Calculated properties

1. In2GaAl3N6 in Cm, +4.5% shear strain between [100] and [010]: GGA-PBEsol (remark: doubtful) hole mass (harmonic mean over directions) 1.143 m_e
2. ordered Cd0.25Hg0.25Zn0.5Se in P3m1, ordered P3m1 structure with 20% unlike-atom pairs: HSEsol computed band gap 1.02 eV
3. manganese cobalt palladium germanide (Mn2CoPdGe2) in P-6m2: GGA-PBEsol density 8.969 g/cm³, mean distance to the nearest neighbour 2.428 Å, lattice constant a 4.149 Å, lattice constant c 5.222 Å, mean distance from the Pd site to its 11 nearest neighbours 2.632 Å
4. MgCd2CoO4 in R3m: GGA-PBEsol (remark: not the ground state) largest spin moment on one atom 2.538 μB
5. tin oxide (SnO) in Pmn21, -1% biaxial strain parallel to (010): r2SCAN+rVV10 hole mass (harmonic mean over directions) 0.751 m_e, energy relative to the unstrained cell 0.969 meV/atom, mean in-plane stress, positive in tension -0.840 GPa
6. NaMgAs in P4/nmm: GGA-PBE volume 23.7 Å³/atom; vs observed: volume 23.18 Å³/atom (diffraction)
7. Bi5SbSeTe8, sheet, +2% biaxial strain in its plane: revPBE+D3(BJ) electron affinity 4.76 eV
8. ZnB4Pb in Pmmm: GGA-PBEsol density of states within about 0.2 eV of the Fermi level 0.253 states/eV per atom
9. ordered MoSe0.5Te1.5 in P3m1: GW (G0W0@PBE) (remark: doubtful: the step to a band edge, which was taken from another method's bands, may not hold here) computed smallest direct gap 1.181 eV
10. TaSi3C4 in P3m1: GGA-PBE energy of formation -0.08 eV/atom
11. TaN in P63/mmc: GGA-PBE density 14.86 g/cm³, mean distance to the nearest neighbour 2.241 Å, lattice constant a 2.917 Å, lattice constant c 5.913 Å, mean distance from the Ta site to its 6 nearest neighbours 2.241 Å; vs observed: a = 3.048, c = 4.918 Å (diffraction); TaN (phase not stated): density 13.7 g/cm³ (bulk)
12. ordered Sc0.75In0.25N in C2/c: GGA-PBE computed band gap 1.05 eV
13. lanthanum titanium oxide (LaTiO3) in P3m1, constrained to the LaLuO3 lattice: GGA-PBEsol mean distance to the nearest neighbour 2.161 Å, mean distance from the Ti site to its 4 nearest neighbours 2.092 Å
14. ordered Sr3Si0.5Ge0.5O in Pmma, ordered Pmma structure with 67% unlike-atom pairs: PBE+D3 (remark: doubtful: it includes the strain energy of another functional's geometry) energy relative to the Imm2 order 0.071 meV/atom
15. ordered W0.5Mo0.5O3 in Pmn21, under biaxial strain of +2% in the (010) plane, other dimensions fixed: DFT-LDA computed band gap 1.51 eV
16. indium gallium aluminum phosphide (InGa3Al2P6) in R3, uniaxially strained by +0.5% along [1-100]: GGA-PBEsol mean transverse strain -0.121 %
17. MgCo7O8 in P3m1, +1.5% uniaxial strain along [0001]: GGA-PBE (remark: not the ground state) lattice constant a 3.222 Å, lattice constant c 21.17 Å, density 4.929 g/cm³, mean distance to the nearest neighbour 1.972 Å, shortest distance from Co to its first shell of neighbours 1.966 Å, longest distance from Co to its first shell of neighbours 2.009 Å
18. PbSnSSe in R3m, +0.8% biaxial strain in the (0001) plane: DFT-LDA energy relative to the unstrained cell 0.860 meV/atom, mean in-plane stress, positive in tension 0.666 GPa
19. barium lead tin oxide (BaPbSn2O6) in P4/mmm: LAK computed band gap 2.43 eV
20. tungsten sulfide (WS2), sheet, both in-plane lattice constants changed by -1%: HSE06 hybrid DFT computed band gap 2.42 eV
21. Cd2SiO4 in I-42d, constrained to the Zn2SiO4 lattice: HSE06@PBE computed band gap 3.34 eV
22. wurtzite MgTe: vdW-DF-cx volume 33.7 Å³/atom; vs observed: volume 33.00 Å³/atom (diffraction)
23. alpha-MoCl3: DFT-LDA net moment 0.00 μB/atom
24. ordered Cd0.5Zn0.5S0.5Se0.5 in P3m1, constrained to the HgZnSSe lattice: HSE06 hybrid DFT computed band gap 1.67 eV; vs observed: Cd0.5Zn0.5S0.5Se0.5 (wurtzite, P63mc): band gap 2.45 eV (film, 300 K, optical transmission)
25. gold tin silicide (Au3Sn3Si) in Cm: WC density of states within about 0.2 eV of the Fermi level 0.358 states/eV per atom
26. LiMg2Zn in Fm-3m, on the lattice of LiMg2Hg: MACE-MPA-0 (machine-learned potential) shear modulus (Hill average) 15.36 GPa, Young's modulus (Hill average) 37.77 GPa, elastic constant C11 30.14 GPa, elastic constant C12 19.86 GPa, elastic constant C44 30.65 GPa, Poisson's ratio (Hill average) 0.230
27. θ-Ni2Si in P63/mmc, at 10 GPa: GGA-PBEsol lattice constant a 3.823 Å, lattice constant c 4.833 Å, density 7.897 g/cm³, mean distance to the nearest neighbour 2.277 Å, shortest distance from Si to its first shell of neighbours 2.207 Å, longest distance from Si to its first shell of neighbours 2.516 Å; vs observed: Ni2Si (θ (Ni2In type), P63/mmc) at ambient pressure: a = 3.805, c = 4.89 Å; Ni2Si (θ, hexagonal, P63/mmc) at ambient pressure: density 7.88 g/cm³ (X-ray)
28. Al2NP in P3m1, -1% biaxial strain parallel to (0001): GGA-PBEsol energy relative to the unstrained cell 2.280 meV/atom, mean in-plane stress, positive in tension -2.425 GPa
29. rhombohedral Sb in R-3m, -2% biaxial strain parallel to (0001): GGA-PBEsol lowest optical phonon at the zone centre (negative if imaginary) 104.0 cm⁻¹
30. Ga2AlAs3 in Imm2, +4.5% biaxial strain in the (001) plane: GGA-PBEsol (remark: doubtful: the gap is so narrow that the bands may be inverted) mean electron mass 0.03 m_e
31. Mg6As3Bi in R-3m, +0.75% biaxial strain parallel to (0001): GGA-PBEsol density of states within about 0.2 eV of the Fermi level 0.174 states/eV per atom, energy relative to the unstrained cell 0.721 meV/atom, mean in-plane stress, positive in tension 0.557 GPa
32. NaGe3P3 in Pmc21, -3% biaxial strain parallel to (001): HSE03 (remark: doubtful: the step to a band edge, which was taken from another method's bands, may not hold here) computed smallest direct gap 2.227 eV